Calculated properties

Measurements on AlYO3 (perovskite structure, Pnma) find a longitudinal speed of sound of 8.12 km/s (polycrystal) and a transverse speed of sound of 4.57 km/s (polycrystal). With SevenNet-l3i5 (machine-learned potential), we obtain for AlYO3 (space group P3m1) a c44 of 39.54 GPa, a Poisson's ratio from the Hill-averaged bulk and shear moduli of 0.292, a longitudinal sound velocity vl (polycrystalline) of 5.652 km s⁻¹, a polycrystalline shear wave velocity of 3.064 km s⁻¹ and an elastic-constant Debye temperature TD of 437.3 K.
With MACE-MPA-0 (machine-learned potential), we obtain for CdMgSSe (space group P3m1) a c44 of 14.05 GPa, a Poisson's ratio from the Hill-averaged bulk and shear moduli of 0.350, a longitudinal sound velocity vl (polycrystalline) of 4.173 km s⁻¹, a polycrystalline shear wave velocity of 2.006 km s⁻¹ and an elastic-constant Debye temperature TD of 224.7 K.
Calculations on Co6PtNi (space group P4/mmm) with SevenNet-0 (machine-learned potential) yield a c44 of 88.91 GPa, a Poisson's ratio from the Hill-averaged bulk and shear moduli of 0.358, a longitudinal sound velocity vl (polycrystalline) of 5.113 km s⁻¹, a polycrystalline shear wave velocity of 2.405 km s⁻¹ and an elastic-constant Debye temperature TD of 356.7 K.
Calculations on MnCdC2O6 (space group R-3) (on the lattice of MnFeC2O6) with PET-OMat-S (machine-learned potential) yield a c44 of 48.51 GPa, a Poisson's ratio from the Hill-averaged bulk and shear moduli of 0.355, a longitudinal sound velocity vl (polycrystalline) of 6.613 km s⁻¹, a polycrystalline shear wave velocity of 3.132 km s⁻¹ and an elastic-constant Debye temperature TD of 479.4 K.
Calculations on Zn2HgSeTe2 (space group P3m1) with Stillinger-Weber (force field) yield a c44 of 19.32 GPa, a Poisson's ratio from the Hill-averaged bulk and shear moduli of 0.340, a longitudinal sound velocity vl (polycrystalline) of 3.485 km s⁻¹, a polycrystalline shear wave velocity of 1.715 km s⁻¹ and an elastic-constant Debye temperature TD of 188.9 K.
Calculations on TiCuAl (space group P3m1) with PET-OMat-S (machine-learned potential) yield a c44 of 34.17 GPa, a Poisson's ratio from the Hill-averaged bulk and shear moduli of 0.356, a longitudinal sound velocity vl (polycrystalline) of 5.186 km s⁻¹, a polycrystalline shear wave velocity of 2.454 km s⁻¹ and an elastic-constant Debye temperature TD of 334.1 K.
Calculations on CsLaTe2 (space group R-3m) with MACE-MPA-0+D3(BJ) (machine-learned potential) yield a c44 of 17.22 GPa, a Poisson's ratio from the Hill-averaged bulk and shear moduli of 0.262, a longitudinal sound velocity vl (polycrystalline) of 3.037 km s⁻¹, a polycrystalline shear wave velocity of 1.726 km s⁻¹ and an elastic-constant Debye temperature TD of 163.6 K.
Calculations on B2 YAu (space group Pm-3m) with DFT-PBE yield a c44 of 33.52 GPa, a Poisson's ratio from the Hill-averaged bulk and shear moduli of 0.330, a longitudinal sound velocity vl (polycrystalline) of 3.565 km s⁻¹, a polycrystalline shear wave velocity of 1.794 km s⁻¹ and an elastic-constant Debye temperature TD of 209.3 K.
Calculations on LaPd5 (space group P6/mmm) with MACE-MPA-0 (machine-learned potential) yield a c44 of 43.79 GPa, a Poisson's ratio from the Hill-averaged bulk and shear moduli of 0.325, a longitudinal sound velocity vl (polycrystalline) of 4.259 km s⁻¹, a polycrystalline shear wave velocity of 2.170 km s⁻¹ and an elastic-constant Debye temperature TD of 270.6 K.
Calculations on Ba2InNbO6 (space group P4/mmm) with PET-OMAD-S (machine-learned potential) yield a c44 of 70.83 GPa.
When InAs (F-43m) is measured, the Poisson's ratio is 0.282 (isotropic average of measured elastic constants), the longitudinal speed of sound is 4.2 km/s and the transverse speed of sound is 2.35 km/s. When InAs (sphalerite, F-43m) is measured, the Vickers hardness is 3.3 GPa and the Debye temperature is 249 K (0 K). With GFN1-xTB (tight binding), we obtain for wurtzite InAs a c44 of 11.16 GPa, a Poisson's ratio from the Hill-averaged bulk and shear moduli of 0.375, a calculated Vickers hardness (empirical relation) of 2.191 GPa, a longitudinal sound velocity vl (polycrystalline) of 3.598 km s⁻¹, a polycrystalline shear wave velocity of 1.609 km s⁻¹ and an elastic-constant Debye temperature TD of 177.7 K.
With SevenNet-l3i5 (machine-learned potential), we obtain for Cs3BrI2 (space group I4/mmm) a c44 of 0.84 GPa.